{"compound": "Be-Ti co-doped wurtzite AlN with 12.5% Be and 12.5% Ti on the cation sites", "system": "stress-free, one quasi-random Al36Be6Ti6N48 cell", "method": "HSE06", "remark": "not checked against measurements", "lattice parameter a [Å]": 3.110, "c lattice parameter [Å]": 4.888}
{"compound": "polar Pca2₁ orthorhombic HfO2", "system": "(111) film at +1% biaxial strain", "method": "r²SCAN", "remark": "not checked against measurements", "lattice parameter a [Å]": 5.272, "b lattice parameter [Å]": 5.050, "c lattice parameter [Å]": 5.075}
{"compound": "RhSi", "space_group": "Pnma", "method": "PBEsol", "lattice parameter a [Å]": 5.5383, "b lattice parameter [Å]": 3.0615, "unit-cell parameter c [Å]": 6.3683, "expt.": "a = 5.552, b = 3.064, c = 6.374 Å (single crystal, single-crystal X-ray diffraction, on the paper's own axes)"}
{"compound": "a (111) superlattice of rock-salt MgO and BeO", "system": "5 and 1 cation planes in turn, stress-free, space group C2/m, pseudocubic axes a ≤ b ≤ c", "method": "r2SCAN+rVV10", "remark": "not checked against measurements", "lattice parameter a [Å]": 3.912, "b-axis lattice constant [Å]": 4.256, "unit cell parameter c [Å]": 4.294, "Vf.u. [Å³]": 17.84, "max(abs(α − 90°), abs(β − 90°), abs(γ − 90°)) [°]": 2.3}
{"compound": "(Zn, O)-codoped rock-salt GaN with 8.33% of the cations replaced by Zn and 8.33% of the anions by O", "system": "stress-free, one quasi-random Ga44Zn4N44O4 cell", "method": "PBEsol", "remark": "not checked against measurements", "lattice parameter a [Å]": 4.230}
{"compound": "perovskite SrTiO3 with 1 La for Sr and 1 Al for Ti in 4 formula units", "system": "lowest arrangement found, (110) film at 0% biaxial strain, space group P1, pseudocubic axes a ≤ b", "method": "LDA", "remark": "not checked against measurements; for one orientation of the dopants", "lattice parameter a [Å]": 3.819, "b-axis lattice constant [Å]": 3.825, "unit cell parameter c [Å]": 3.825, "Vf.u. [Å³]": 55.87, "mean metal–anion–metal bridging angle between octahedra [°]": 169.6, "max(abs(α − 90°), abs(β − 90°), abs(γ − 90°)) [°]": 0.1}
{"compound": "zinc blende ZnO with Ca on 33.3% of the cation sites", "system": "stress-free, one quasi-random Zn32Ca16O48 cell", "method": "r²SCAN", "remark": "not checked against measurements", "lattice parameter a [Å]": 4.748}
{"compound": "random zinc-blende InP0.25As0.75 alloy", "method": "r²SCAN", "lattice parameter a [Å]": 6.059, "average arsenic-indium bond length [Å]": 2.640, "average indium-phosphorus bond length [Å]": 2.575}
{"compound": "polar o-Hf0.5Zr0.5O2 with 12.5% of the cations replaced by Ce", "system": "(111) film at -2% biaxial strain, one quasi-random Hf14Zr14Ce4O64 cell", "method": "PBEsol", "remark": "not checked against measurements", "lattice parameter a [Å]": 5.224, "b lattice parameter [Å]": 5.060, "c lattice parameter [Å]": 5.099}
{"compound": "rock-salt LaSb", "space_group": "Fm-3m", "method": "PBEsol", "remark": "without dispersion, so weakly bound layers or chains may lie too far apart", "lattice parameter a [Å]": 6.453, "expt.": "a = 6.49 Å (rock salt)"}
{"compound": "Al-doped polar orthorhombic Hf0.5Zr0.5O2 (Pca2₁) with Al on 6.25% of cation sites and charge-compensating vacancies on 1.56% of O sites", "system": "(111) film at 0% biaxial strain, one quasi-random Hf15Zr15Al2O63 cell", "method": "LDA", "remark": "not checked against measurements", "lattice parameter a [Å]": 5.178, "b lattice parameter [Å]": 4.983, "c lattice parameter [Å]": 4.993}
{"compound": "zinc and titanium co-doped zinc blende GaN, 16.7 at.% Zn and 16.7 at.% Ti on the cation sublattice", "system": "stress-free, one quasi-random Ga32Zn8Ti8N48 cell", "method": "r²SCAN", "remark": "not checked against measurements", "lattice parameter a [Å]": 4.530}
{"compound": "beryllium-doped cubic rocksalt Al0.75Sc0.25N (18.8% of cation sites) with a compensating nitrogen deficiency of 6.25% of the N sites", "system": "stress-free, one quasi-random Al27Sc12Be9N45 cell", "method": "r2SCAN+rVV10", "remark": "not checked against measurements", "lattice parameter a [Å]": 4.172}
{"compound": "rs-Ga0.75Sc0.25N with 4.17 cation% B", "system": "stress-free, one quasi-random Ga34Sc12B2N48 cell", "method": "LDA", "remark": "not checked against measurements", "lattice parameter a [Å]": 4.264}
{"compound": "NbIr", "space_group": "Pmma", "method": "RPBE", "remark": "the lattice has imaginary phonons at 295 K in one or more functionals", "lattice parameter a [Å]": 13.8766, "b lattice parameter [Å]": 2.8834, "unit-cell parameter c [Å]": 4.8897}
{"compound": "polar orthorhombic (Pca2_1) Hf0.5Zr0.5O2, La on 6.25% of cation sites, Al on 6.25% of cation sites, compensating O vacancies on 3.12% of O sites", "system": "stress-free, one quasi-random Hf14Zr14La2Al2O62 cell", "method": "HSE06", "remark": "not checked against measurements; the polar phase is strongly distorted", "lattice parameter a [Å]": 5.272, "b lattice parameter [Å]": 5.067, "c lattice parameter [Å]": 5.108}